monoclinic ordered In₀.₆Ga₀.₄As (Cm), (100)-plane biaxial strain: -3%
functional: GGA-PBE
a: 14.13 Å
b: 4.120 Å
c lattice constant: 10.09 Å
ρ_calc: 5.470 g/cm3
average nearest-neighbor distance: 2.512 Å
minimum first-shell distance around As: 2.444 Å

MoCo (P4/mmm)
functional: r²SCAN
average electron speed at the Fermi level: 6.045 10⁵ m/s

trigonal TiNbV₂N₄ (P3m1)
functional: PET-OMat-S (machine-learned potential)
average volume per atom: 11.2 Å³/atom

ZrTi2NbSi8 (Pm), -1% uniaxial strain along [100]
functional: r²SCAN
maximum first-shell Nb–neighbour separation r_max: 2.899 Å
average transverse strain: 0.289 %

monoclinic In₃Ga₃P₄As₂ (Cm)
functional: GGA-PBE
average volume per atom: 24.6 Å³/atom

trigonal thallium gallium disulfide (TlGaS₂) (P3m1)
functional: MACE-MPA-0+D3(BJ) (machine-learned potential)
minimum optical phonon frequency ω_min at the Γ point (imaginary modes negative): 17.50 cm^-1

orthorhombic YSc₃AlN₅ (Imm2), (010)-plane biaxial strain: +2.4%
functional: r²SCAN
total energy per atom referenced to zero strain: 16.44 meV per atom
mean in-plane stress σ_∥ (positive = tensile): 9.234 GPa

cubic Sr₂ZnMoO₆ (Fm3̄m), under uniaxial strain of +2% in the [001] direction
functional: LDA
average volume per atom: 11.9 Å³/atom
observed: unstrained Sr2ZnMoO6 (I4/m): volume 12.46 Å³/atom (diffraction)

calcite-type aluminum orthoborate
functional: PET-OMAD-S (machine-learned potential)
average volume per atom: 7.9 Å³/atom
observed: volume 7.91 Å³/atom (diffraction)

fluorite-type CoSi2 (Fm-3m), +2.4% biaxial strain in the (001) plane
functional: GGA-PBEsol
average volume per atom: 12.8 Å³/atom
observed: unstrained CoSi2 (Fm-3m): volume 12.87 Å³/atom (diffraction)

ilmenite cadmium metastannate, biaxially strained by +3% in the (101̄0) plane, cell otherwise fixed
functional: GGA-PBEsol
total energy per atom referenced to zero strain: 20.12 meV per atom
mean in-plane stress σ_∥ (positive = tensile): 8.025 GPa

epsilon-titanium hydride (I4/mmm), (001)-plane biaxial strain: +1.6%
functional: vdW-DF2
calculated energy gap: 0.00 eV
observed: unstrained TiH2 (phase not stated): band gap 0 eV (a metal, no gap)

trigonal ordered Hg₀.₅Zn₀.₅Se (P3m1), under 1.5 GPa
functional: HSE06
calculated lowest direct bandgap: 0.658 eV

cubic ordered Ge₂.₅Si₀.₅N₄ (F4̄3m), under uniaxial strain of +4.5% in the [111] direction
functional: PET-OMat-S (machine-learned potential)
average volume per atom: 10.3 Å³/atom

ZB gallium arsenide, (110)-plane biaxial strain: -1.2%
functional: bond-order (force field)
average volume per atom: 22.4 Å³/atom
observed: unstrained GaAs (F-43m): volume 22.59 Å³/atom (diffraction)

monoclinic SrNi₂Bi₂ (P2₁/m)
functional: GGA-PBE
formation energy: -0.29 eV per atom

tetragonal Fe₃PdPtNi (P4mm), lattice fixed to that of Fe₃CoPtNi
functional: GGA-PBEsol
average nearest-neighbor distance: 2.433 Å
average distance from the Pd site to its 14 nearest neighbors: 2.691 Å

SC16 aluminum arsenide
functional: GGA-PBEsol
a: 6.950 Å
ρ_calc: 4.032 g/cm3
average nearest-neighbor distance: 2.429 Å
shortest distance between aluminum and a neighbouring atom: 2.429 Å
observed: AlAs (F-43m): density 3.7 g/cm³

rhombohedral Sc₂InAlO₆ (R3), under 4 GPa
functional: r²SCAN
relative change in volume ΔV/V_0: -1.955 %

monoclinic ordered WSe₁.₅S₀.₅ (Cm), (100)-plane biaxial strain: -1.5%
functional: GFN1-xTB (tight binding)
remark: doubtful
m_e*: 0.59 m₀

monoclinic ordered In₀.₇₅Al₀.₂₅N (Cm)
functional: MACE-MPA-0 (machine-learned potential)
average volume per atom: 14.6 Å³/atom

rhombohedral ZrTiNb₂N₄ (R3m)
functional: PET-OMat-S (machine-learned potential)
remark: without LO-TO splitting
maximum zone-center phonon frequency (no LO-TO splitting): 536 cm^-1

cubic perovskite KMnF3 (Pm-3m)
functional: GGA-PBEsol
remark: not the ground state
calculated energy gap: 0.90 eV

monoclinic AlIn₂Ga₃As₆ (Cm), shear strain of +3.6% between the [001] and [010] directions
functional: MACE-MPA-0 (machine-learned potential)
total energy per atom referenced to zero strain: 3.203 meV per atom
shearing stress: 1.112 GPa